Computed values

| compound | space group | case | lab value | method | remark | result |
|---|---|---|---|---|---|---|
| tetragonal double perovskite Sr₂ZnWO₆ | - | (100) slab, 8.3 Å thick | - | HSE | - | electron affinity 2.59 eV |
| HfNb2Cr2N5 | R3m | Co substituting for Cr (site 1 of 2), 1 in 8 | - | r²SCAN | doubtful: the cells may differ in a second way, such as a distortion that only some of them made, so their differences needn't come from the stated change | electronic density of states near the Fermi level (within about 0.4 eV) 0.303 states/eV per atom; spin polarization near the Fermi level 11.57 %; net spin magnetization integrated over the cell 19.32 Bohr magnetons |
| tetragonal CaAuGa₆ | P4/mmm, #123 | - | - | r2SCAN+SOC | - | electronic density of states near the Fermi level (within about 0.4 eV) 0.267 states/eV per atom |
| tetragonal Hg₂SiS₄ | I4̄2m, #121 | (101) slab, 5.0 Å thick | - | HSE | - | surface energy 0.09 J m-2 |
| trigonal ordered In₀.₁₂₅Ga₀.₈₇₅Te₀.₂₅Se₀.₇₅ | P3m1, #156 | neutral In interstitial, 48-atom cell, chemical potentials of the pure elements | - | MACE-MPA-0+D3(BJ) (machine-learned potential) | - | E_f 0.88 eV |
| YPd5Te | P4/mmm | neutral Y interstitial, 28-atom cell, from the pure elements | - | GGA-PBEsol | - | E_f -0.69 eV |
| orthorhombic LaSO | Cmce, #64 | - | volume = 19.43 Å³/atom (diffraction) | GGA-PBEsol | - | V/N 18.8 A^3/atom |
| tetragonal Sr₂AlBiO₆ | I4/m, #87 | (100) slab, 8.3 Å thick | - | DFT-LDA | - | calculated direct band gap 0.273 eV |
| hexagonal TaNiGa | P6̄2m, #189 | (101̄0) slab, 16.3 Å thick | - | r2SCAN+rVV10 | - | electronic density of states near the Fermi level (within about 0.2 eV) 0.646 states/eV per atom |
| tetragonal Ba₂TaO₄ | I4/mmm, #139 | neutral vacancy on the Ta sublattice, 35-atom cell, chemical potentials of the pure elements | - | GGA-PBEsol | - | E_f 0.11 eV |
| RbLiTe | P4/nmm | - | - | HSE | - | calculated width of the largest electronic gap close to EF 3.099 eV; calculated energy gap between occupied and unoccupied states 3.099 eV |
| TlSe-type In₀.₅Ga₀.₅Te | - | substitutional Ge on the Ga site, substitution level 1/8 | - | OFR2 | doubtful: it includes the strain energy of another functional's geometry | substitution energy 1.07 eV |
| tetragonal Rb₂NaMnF₆ | I4/mmm, #139 | (100) slab, 5.9 Å thick | - | r²SCAN | - | net spin moment 0.40 μB per atom |
| monoclinic Co₃Ni₅ | P2/m, #10 | - | - | r²SCAN | doubtful: it includes the strain energy of another functional's geometry | enthalpy of formation -0.01 eV/atom |
| orthorhombic Zr₂Co₂Sn | Cmmm, #65 | (110) slab, 14.9 Å thick | - | GGA-PBEsol | - | surface energy 1.95 J m-2 |
| monoclinic HfZr₅P₆ | C2/m, #12 | substitutional Ta on the Zr site (site 3 of 3), substitution level 1/15 | - | HISS | - | electronic density of states near the Fermi level (within about 0.4 eV) 0.406 states/eV per atom |
| tetragonal ordered HgSe₀.₂Te₀.₈ | I4̄, #82 | (100) slab, 5.1 Å thick | - | PET-OMAD-S (machine-learned potential) | - | surface energy 0.25 J m-2 |
| BiSb3Se6 | Cm | - | - | r2SCAN+rVV10 | - | lattice parameter along the a axis 7.034 angstrom; lattice constant b 4.061 angstrom; lattice constant c 19.54 angstrom |
| trigonal Na₆OTe₂ | P3̄m1, #164 | (101̄0) slab, 17.6 Å thick | - | HSE12s | - | calculated band gap 1.97 eV |
| orthorhombic ordered Ta₀.₅Nb₀.₅W₇ | Cmmm, #65 | neutral Ta on the W site (site 2 of 6), 32-site supercell | - | r2SCAN+SOC | - | electronic density of states near the Fermi level (within about 0.4 eV) 0.347 states/eV per atom |
| monoclinic Tl₂Pb₂Se₃ | C2/m, #12 | - | - | HSE | - | V/N 32.6 A^3/atom |
| tetragonal Mg₄YAu₅ | P4/mmm, #123 | substitutional Al on the Mg site (next to 8 Au and 6 Mg), substitution level 1/16 | - | r²SCAN | - | substitution energy 0.40 eV |
| monoclinic TlNbOF₄ | C2, #5 | (100) slab, 4.6 Å thick | - | HSE | - | calculated direct band gap 5.906 eV |
| ScTiN | Pnma | - | - | r2SCAN+D3(BJ) | - | V/N 14.0 A^3/atom |